Computed values

formula  symmetry  case  measured  theory  remark  result
monoclinic Al$_3$GaBN$_5$  Cm  -  -  DFT-PBEsol  -  volume per atom 9.6 Å^3/atom
AgCd2AlSe4  P1  P1 order with 50% unlike pairs  -  DFT (r2SCAN)  -  volume per atom 26.7 Å^3/atom
tetragonal Al$_5$CuFe$_4$  P4/mmm  -  -  EAM (force field)  -  polycrystalline shear modulus in the Voigt-Reuss-Hill approximation 25.97 GPa; E$_{VRH}$ 69.51 GPa; second-order elastic constant C$_{11}$ 105.8 GPa; second-order elastic constant C$_{12}$ 71.92 GPa; second-order elastic constant C$_{13}$ 71.79 GPa; second-order elastic constant C$_{33}$ 66.76 GPa
cubic LiO$_2$  Pa$\bar{3}$  at 10 GPa  LiO2 (Fm-3m) at ambient pressure: volume 8.59 Å³/atom (diffraction)  DFT (LDA)  -  volume per atom 7.6 Å^3/atom
MoReS4  P-3m1  at 1.5 GPa  -  rev-vdW-DF2  -  volume per atom 17.2 Å^3/atom
Ni7Sb  Fm-3m  -  -  PET-OMat-S (machine-learned potential)  -  lowest zone-center optical phonon frequency (negative if imaginary) 98.22 1/cm
orthorhombic HfScNO$_2$  I2$_1$2$_1$2$_1$  +1% biaxial strain in the (001) plane  -  DFT (LDA)  -  orientationally averaged effective hole mass (harmonic average) 0.934 m_0
triclinic MgLi$_2$I$_4$  P$\bar{1}$  -  -  HSE12  doubtful: it includes the strain energy of another functional's geometry  total energy with respect to the Cmmm-ordered phase 30.20 meV/atom
hexagonal In$_2$CN$_2$O$_2$  P6$_3$/mmc  -  -  BEEF-vdW  -  E$_f$ -0.68 eV atom⁻¹
NiPt3Te4  Fmmm  +1% biaxial strain in the (001) plane  -  hybrid DFT (HSE06)  -  calculated energy band gap 0.00 eV
tetragonal AgErS$_2$  I4$_1$md  -  -  PET-OMat-S (machine-learned potential)  -  volume per atom 21.8 Å^3/atom
trigonal SiSb$_4$Se$_7$  P$\bar{3}$m1  on the lattice of SiBi4Se7  -  r2SCAN+rVV10  -  mean distance to the closest neighbouring atom 2.824 Å; ⟨d⟩ from the Sb site to its 6 NNs 2.918 Å
TiRh4Al5  P4/mmm  -1.5% biaxial strain in the (001) plane  -  MS-B86bl  -  N(E) within ~0.2 eV of E$_F$ 0.308 states/eV per atom; strain energy 5.104 meV/atom; mean biaxial stress (tension positive) -3.760 GPa
Ti8AgAuGa6  I4/mmm  -  -  MACE-MPA-0 (machine-learned potential)  -  volume per atom 16.1 Å^3/atom
tetragonal AgPt$_5$  P4/mmm  +1.6% biaxial strain in the (100) plane, other dimensions held  -  DFT-PBEsol  -  N(E) within ~0.2 eV of E$_F$ 1.471 states/eV per atom; strain energy 12.52 meV/atom; mean biaxial stress (tension positive) 7.802 GPa
orthorhombic TlCu$_2$BSe$_4$  Ama2  -  -  PET-OMat-S (machine-learned potential)  -  volume per atom 21.7 Å^3/atom
rhombohedral ordered ScAs$_{0.5}$Sb$_{0.5}$  R$\bar{3}$m  -  -  hybrid DFT (HSE06)  doubtful: it includes the strain energy of another functional's geometry  total energy with respect to the P4/mmm-ordered phase -48.65 meV/atom
MgZnGa4O8  Amm2  -  Zn0.5Mg0.5Ga2O4 (alloy, spinel, Fd-3m): refractive index 2.013 (single crystal, at 300 nm, ellipsometry)  DFT-PBEsol  -  strong optical absorption onset E$_{onset}$ at 10 μm⁻¹ 3.938 eV; reflectance at 589 nm 14.09 %; n at 589 nm 2.202; imaginary refractive index (589 nm) 0.000; n at 193 nm 2.540; imaginary refractive index (193 nm) 0.604
rhombohedral PdMo  R$\bar{3}$m  -  -  MS2  doubtful: it includes the strain energy of another functional's geometry  E$_f$ 0.11 eV atom⁻¹
hexagonal Mn$_2$Ge  P6$_3$/mmc  no spin  -  HSE12s  -  calculated energy band gap 0.00 eV
cubic ZnFe$_4$Ti  F$\bar{4}$3m  -  -  DFT (r2SCAN)  doubtful: it includes the strain energy of another functional's geometry  E$_f$ -0.01 eV atom⁻¹
hexagonal AuCaSb  P6$_3$mc  +2.4% biaxial strain in the (10-10) plane  -  r2SCAN-L  doubtful: the average over energy may be far from the value at the Fermi level itself, and can even change the other way  N(E) within ~0.2 eV of E$_F$ 0.048 states/eV per atom
Rb2PuO2Cl4  C2/m  -  -  DFT-PBEsol  -  shortest Pu–neighbor distance in the first coordination shell 1.750 Å; longest Pu bond length in the first coordination shell 1.750 Å
Cu3SbS4  Amm2  Imm2 order  -  BLYP  doubtful: it includes the strain energy of another functional's geometry  total energy with respect to the P$\bar{4}$3m-ordered phase 65.16 meV/atom
RuSi  Fm-3m  -  RuSi (phase not stated): formation enthalpy -84.098 kJ/mol, or -0.43581 eV/atom  RPA@r2SCAN  -  E$_f$ 0.14 eV atom⁻¹
TiIr  P4/mmm  -1.6% uniaxial strain along [001]  -  TPSS  doubtful  strain energy 3.375 meV/atom
cubic SeS$_2$  Pa$\bar{3}$  -  -  r2SCAN+D3(BJ)  -  volume per atom 19.6 Å^3/atom
Ti2Co4AlIr  P4/mmm  -  -  DFT (r2SCAN)  -  volume per atom 12.1 Å^3/atom
monoclinic Al$_2$ScCu$_3$Se$_6$  C2  -  -  PET-OMat-S+D3(BJ) (machine-learned potential)  without LO-TO splitting  highest phonon wavenumber at q = 0 (without LO–TO splitting) 355 1/cm
hexagonal ordered W$_{0.4}$Mo$_{0.6}$N  P$\bar{6}$m2  -  -  SCAN  -  N(E) within ~0.2 eV of E$_F$ 0.579 states/eV per atom
orthorhombic AgCNS  -  +2% uniaxial strain along [001]  AgCNS (Pnnm): a = 7.043, b = 11.219, c = 4.083 Å (diffraction, on the paper's own axes); unstrained AgCNS (C2/c): density 3.746 g/cm³  DFT (r2SCAN)  -  a-axis lattice constant 6.897 Å; length of lattice vector b 11.20 Å; c 4.189 Å; density ρ 3.407 g/cm³; mean distance to the closest neighbouring atom 1.543 Å; shortest C–neighbor distance in the first coordination shell 1.172 Å
K2HgSiSe4  I-42m  -  -  MACE-MPA-0+D3(BJ) (machine-learned potential)  -  second-order elastic constant C$_{44}$ 4.86 GPa; VRH Poisson's ratio 0.325; speed of sound (longitudinal, polycrystalline) 2.884 km s⁻¹; aggregate shear-wave velocity V$_S$ 1.470 km s⁻¹; θ$_D$ from the mean sound velocity 163.0 K